{"formula": "barium tritelluride (BaTe3)", "sg": "#113", "case": "+2.4% strain along the [100] axis, no transverse cell relaxation", "xc": "GGA-PBEsol", "remark": "without LO-TO splitting", "top zone-centre optical mode [cm⁻¹]": 143}
{"formula": "LiNi3Cu3Sn", "sg": "Amm2", "xc": "SevenNet-0 (machine-learned potential)", "remark": "without LO-TO splitting", "top zone-centre optical mode [cm⁻¹]": 369}
{"formula": "GeSe", "case": "sheet, +2% biaxial strain in its plane", "xc": "DFT-LDA", "remark": "without LO-TO splitting", "top zone-centre optical mode [cm⁻¹]": 242}
{"formula": "Cr2Tl", "sg": "I4/mmm", "case": "+0.5% uniaxial strain along [001]", "xc": "r²SCAN", "remark": "without LO-TO splitting", "top zone-centre optical mode [cm⁻¹]": 342}
{"formula": "rutile germanium dioxide", "sg": "#136", "experimental value": "highest zone-centre phonon 870 cm⁻¹ (rutile, single crystal, B2g, Raman)", "xc": "PET-OMat-S (machine-learned potential)", "remark": "without LO-TO splitting", "top zone-centre optical mode [cm⁻¹]": 782}
{"formula": "L12 FePt3", "sg": "Pm-3m", "xc": "EAM (force field)", "remark": "not the ground state; without LO-TO splitting", "top zone-centre optical mode [cm⁻¹]": 203}
{"formula": "InYAlN3 (indium yttrium aluminum nitride)", "sg": "#4", "xc": "PET-OMat-S+D3(BJ) (machine-learned potential)", "remark": "without LO-TO splitting", "top zone-centre optical mode [cm⁻¹]": 705}
{"formula": "cesium tin(IV) iodide double perovskite", "case": "under uniaxial strain of -1% in the [001] direction", "xc": "DFT-LDA", "remark": "without LO-TO splitting", "top zone-centre optical mode [cm⁻¹]": 164}
{"formula": "L12 PdAu3", "sg": "#221", "xc": "GGA-PBEsol", "remark": "without LO-TO splitting", "top zone-centre optical mode [cm⁻¹]": 175}
{"formula": "CaF2-type cobalt disilicide", "case": "(001)-plane biaxial strain: -3%", "xc": "SevenNet-0 (machine-learned potential)", "remark": "without LO-TO splitting", "top zone-centre optical mode [cm⁻¹]": 337}
{"formula": "ScHf2TaO8 (scandium hafnium tantalum oxide)", "sg": "#82", "case": "(001)-plane biaxial strain: +3%", "xc": "GGA-PBEsol", "remark": "without LO-TO splitting", "top zone-centre optical mode [cm⁻¹]": 769}
{"formula": "rock-salt LiCl", "sg": "Fm-3m", "case": "-1% biaxial strain in the (001) plane", "experimental value": "LiCl (Fm-3m): highest zone-centre phonon 201 cm⁻¹ (film, far-infrared transmission)", "xc": "r²SCAN", "remark": "doubtful; without LO-TO splitting", "top zone-centre optical mode [cm⁻¹]": 293}
{"formula": "RbAgI2 (rubidium silver iodide)", "sg": "#164", "case": "at p = 1 GPa", "xc": "r²SCAN", "remark": "without LO-TO splitting", "top zone-centre optical mode [cm⁻¹]": 106}
{"formula": "tungsten trisulfide (WS3)", "sg": "#221", "case": "ε_biax = +4.5% in the (001) plane, all other strains zero", "xc": "GGA-PBEsol", "remark": "without LO-TO splitting", "top zone-centre optical mode [cm⁻¹]": 347}
{"formula": "NiAl", "sg": "R-3m", "case": "+1.6% biaxial strain in the (0001) plane", "xc": "GGA-PBE", "remark": "without LO-TO splitting", "top zone-centre optical mode [cm⁻¹]": 335}
{"formula": "FeSi-type ruthenium monosilicide", "sg": "#198", "xc": "r²SCAN", "remark": "without LO-TO splitting", "top zone-centre optical mode [cm⁻¹]": 447}